[HSE06 hybrid DFT] ScAcTeO6 (P312): min. optical phonon freq. at Γ (imag. as negative) = 100.6 1/cm
[MACE-MPA-0 (machine-learned potential)] NbSi (Pnma): energy per atom referenced to the Cmcm structure = 19.36 meV per atom
[DFT (PBEsol)] RhAlLi2O4 (P2/m) (remark: without LO-TO splitting): maximum zone-center phonon frequency (no LO-TO splitting) = 620 1/cm
[MACE-MPA-0 (machine-learned potential)] Ba3MgO4 (Cmmm): incompressibility = 56 GPa
[BEEF-vdW] δ-Sb2Te, +1% equibiaxial strain in (0001): cell volume per atom = 34 Å3/atom
[DFT (PBEsol)] Sn4Ge7Si (P3m1), -3% biaxial strain in the (0001) plane, other dimensions held (remark: doubtful): density of electronic states g(E) within roughly 0.4 eV on either side of the Fermi level = 0.191 states/eV per atom, strain energy E_s = 21.94 meV per atom
[r2SCAN meta-GGA] Ti2HfSc6Mg3 (Cmmm): E_form = 0.0 eV per atom
[DFT (PBEsol)] Y6Sb3TeSe2 (C2/m): density of electronic states g(E) within roughly 0.4 eV on either side of the Fermi level = 0.383 states/eV per atom, Hill shear modulus = 40.61 GPa, VRH-averaged elastic modulus E = 102.5 GPa, largest normal-mode wavenumber at the simulation cell's Brillouin-zone center = 200.6 1/cm, energy relative to the composition-weighted average of Y2SbTe and Y2SbSe in their P4/mmm forms = -1.743 meV per atom, Poisson's ratio (Voigt–Reuss–Hill average) = 0.263
[BEEF-vdW] L12 PtFe3: density of electronic states g(E) within roughly 0.4 eV on either side of the Fermi level = 1.082 states/eV per atom, near-E_F spin polarization = -62.22 %, maximum local spin moment = 2.752 μB; vs experimental value: ordered moment 2.7 μB (ordered fcc, for Fe)
[r2SCAN+rVV10] FeSc3O (Pm-3m), -1.5% equibiaxial strain in (111): cell volume per atom = 16 Å3/atom
[DFT (PBEsol)] Pb2ZrCGe2 (I-4m2): density of electronic states g(E) within roughly 0.2 eV on either side of the Fermi level = 0.340 states/eV per atom
[DFT (PBEsol)] CsIBr6 (R-3m), in the unit cell of CsICl6 (remark: doubtful): mean electronic dielectric constant ε_∞ = 11.84, directionally averaged long-wavelength refractive index = 3.440
[HISS] AgInSn2 (P4/mmm), +6.75% shear strain between [100] and [001] (remark: without LO-TO splitting): maximum zone-center phonon frequency (no LO-TO splitting) = 110 1/cm
[DFT-LDA] CuV (P21/m): calculated E_gap = 0.0 eV
[PET-OMAD-S (machine-learned potential)] AgAuS4 (P2/c): E_form = 0.0 eV per atom
[HISS] AgCuTl2S2 (P-4m2) (remark: doubtful: it includes the strain energy of another functional's geometry): energy relative to the composition-weighted average of TlCuS and TlAgS in their P4/nmm forms = 39.21 meV per atom
[HSE12s+SOC] Hf3Si4C7 (R3m), on the lattice of Ti3Si4C7: calculated lowest direct bandgap = 1.419 eV
[DFT (PBEsol)] Co2RuFeZr2Sc2 (I4mm), -1.2% equibiaxial strain in (001): calculated E_gap = 0.0 eV
[r2SCAN meta-GGA] LiNaTeO4 (I-4), uniaxial ε_[110] = +2.4%, ε_⊥ = 0: strain energy E_s = 1.376 meV per atom, tension-positive uniaxial stress = 1.129 GPa
[SevenNet-l3i5 (machine-learned potential)] TiTa2Mn (P4/mmm): min. optical phonon freq. at Γ (imag. as negative) = 64.06 1/cm
[HSE06 hybrid DFT] AlBeSiPN2 (Cc): hole conductivity effective mass (directional harmonic mean) = 0.819 m₀
[PET-OMat-S (machine-learned potential)] FeMgF6 (R-3), +2.4% equibiaxial strain in (0001): cell volume per atom = 13 Å3/atom
[DFT (PBEsol)] CdIn2SiO6 (R3) (remark: without LO-TO splitting): maximum zone-center phonon frequency (no LO-TO splitting) = 679 1/cm
[SevenNet-l3i5 (machine-learned potential)] HgSe (P3221), -0.75% uniaxial strain along [1-100] (remark: without LO-TO splitting): maximum zone-center phonon frequency (no LO-TO splitting) = 216 1/cm; vs experimental value: unstrained HgSe (F-43m): highest zone-centre phonon 132 cm⁻¹ (far-infrared reflectivity)